Simulation summary

compound, symmetry, method, remark, volume [Å³/atom], experiment
Ba1 Sr1 Te2, "R-3m, rhombohedral", HSE06, -, 41, -
Mn3 Sb2, "R-3m, rhombohedral", PBEsol, -, 16, -
Nb1 Sn1 Ta1, "I4mm, tetragonal", r²SCAN+SOC, -, 19, -
Ni1 Te1, "R3m, rhombohedral", rVV10, -, 22, Ni1 Te1 (P63/mmc): volume 18.15 Å³/atom (diffraction)
HgAlGaTe2Se2, P1, HSE06, -, 30, -
Co1 Mo2 Ni2 Si4, "Imm2, orthorhombic", PET-OMat-S (machine-learned potential), -, 14, -
Al1 Se8 W4, "F-43m, cubic", PBEsol, -, 20, -
Cs1 K1 Se1 Te1, "P3m1, trigonal", HSE06, -, 45, -
Ag2 Co1 Y8, "C2/m, monoclinic", MS-B86bl, -, 27, -
BiGa2AlN4, Ama2, PBEsol, -, 13, -
Mg4AuZn3, R-3m, PET-MAD-S 1.6 (machine-learned potential), -, 17, -
BaAu4As2, C2/m, MACE-MPA-0 (machine-learned potential), -, 26, -
Br6 Rb2 Zr1, "Fm-3m, cubic", r2SCAN, -, 35, -
beta-cristobalite-type GeO2, "I-42d, tetragonal", PET-OMAD-S (machine-learned potential), -, 16, GeO2 (P42/mnm): volume 9.26 Å³/atom (diffraction)
As5 P3, "P1, triclinic", LDA, doubtful: it relaxed to a cell whose proportions differ from the given one's by over 8%, 20, -
Fe1 Ga2 Ir2 Pd1 Ti2, "P-4m2, tetragonal", PBEsol, -, 14, -
CuAgAl2Te4, I-4, LDA, -, 28, -
In1 Nb2, "P2_1/m, monoclinic", MACE-MPA-0 (machine-learned potential), -, 19, -
GdCu2Si2, I4/mmm, PBEsol, -, 15, volume 15.37 Å³/atom (diffraction)
As2 P2 Pd2 Sr1, "Immm, orthorhombic", optB88-vdW, -, 22, -
Cd1 Hg2 S4 Sn1, "I-4, tetragonal", HSE06, -, 28, -
Ca3PbH2, Cmcm, PBEsol, -, 22, "volume 22.45 Å³/atom (296 K, diffraction)"
CsAu2As, Cmcm, TPSS, -, 35, -
In1 Ti3, "Pmmn, orthorhombic", MACE-MPA-0 (machine-learned potential), -, 18, -
Bi3 O4 Se2 Y1, "Amm2, orthorhombic", r2SCAN, -, 18, -
Ba1 Ca3 Pd1, "I4mm, tetragonal", r2SCAN, -, 40, -
beta-Co2As2O7, C2/m, HSE06, -, 12, "Co2As2O7 (P-1): volume 11.81 Å³/atom (295 K, diffraction)"
Ba2PbBr3I3, P-62m, HSE06, -, 36, -
As2 Ti1 Zr1, "R3m, rhombohedral", PET-OMat-S (machine-learned potential), -, 19, -
As1 B4 N1 P2, "Cm, monoclinic", r2SCAN, -, 11, -
Na1 Rh1 Se2, "R-3m, rhombohedral", r2SCAN, -, 20, -
Nb2W4Mo3, P-3m1, PET-OMAD-S (machine-learned potential), -, 16, -